DFT results

Calculations on Lu$_2$Cl$_3$I$_3$ (No. 174) (on the lattice of La2Cl3I3) with r²SCAN (remark: without LO-TO splitting) yield a highest-frequency Γ mode without LO–TO splitting of 223 cm^-1.

Calculations on half-Heusler CuMgBi (at 3 GPa) with r²SCAN (remark: without LO-TO splitting) yield a highest-frequency Γ mode without LO–TO splitting of 209 cm^-1.

Calculations on LaIrGe$_3$ (No. 107) with PET-OMAD-S (machine-learned potential) (remark: without LO-TO splitting) yield a highest-frequency Γ mode without LO–TO splitting of 251 cm^-1.

With PBEsol, we obtain for InNbO$_4$ (No. 13) (remark: without LO-TO splitting) a highest-frequency Γ mode without LO–TO splitting of 791 cm^-1. Experiment gives InNbO4 (P2/c) a highest zone-centre phonon of 817 cm⁻¹ (powder, Raman spectroscopy).

With BEEF-vdW, we obtain for AcSCl (No. 216) (-1% biaxial strain in the (111) plane) (remark: without LO-TO splitting) a highest-frequency Γ mode without LO–TO splitting of 217 cm^-1.

With PET-MAD-S 1.6 (machine-learned potential), we obtain for Ag$_2$HgSnS$_3$Se (No. 8) (+2% uniaxial strain along [010], other dimensions held) (remark: without LO-TO splitting) a highest-frequency Γ mode without LO–TO splitting of 312 cm^-1.

With r²SCAN, we obtain for TiTa$_2$Nb$_2$ (No. 12) (remark: without LO-TO splitting) a highest-frequency Γ mode without LO–TO splitting of 189 cm^-1.

Calculations on SrGa2S2Se2 (Cccm) with HSE12 (remark: without LO-TO splitting) yield a highest-frequency Γ mode without LO–TO splitting of 386 cm^-1.

Calculations on Ru$_2$CoAl$_3$ (No. 123) with HSE06 (remark: without LO-TO splitting) yield a highest-frequency Γ mode without LO–TO splitting of 408 cm^-1.

With r2SCAN+rVV10, we obtain for Cd$_2$STe (No. 166) (at 2 GPa) (remark: without LO-TO splitting) a highest-frequency Γ mode without LO–TO splitting of 211 cm^-1.

Calculations on Zr$_3$S$_2$Se$_4$ (No. 164) with rVV10 (remark: without LO-TO splitting) yield a highest-frequency Γ mode without LO–TO splitting of 307 cm^-1.

With HSE06, we obtain for Pb$_3$S$_2$BrCl (No. 8) (remark: without LO-TO splitting) a highest-frequency Γ mode without LO–TO splitting of 238 cm^-1.